Formula & Symmetry & experiment & Functional & Remark & Result \\
\hline
C14 HfAl2 & P63/mmc & - & vdW-DF-cx & - & mean atomic volume 17.0 Å³ per atom \\
orthorhombic SrPbO3 & Pnma & band gap = 1.76 eV (optical) & MS2 & - & calculated band gap E_g 0.72 eV \\
ZnWO4 & P2/c & - & revPBE & - & calculated band gap E_g 2.92 eV \\
corundum-type O3V2 & R-3c, rhombohedral & - & SCAN & in its own antiferromagnetic order & net magnetization 0.00 Bohr magnetons per atom \\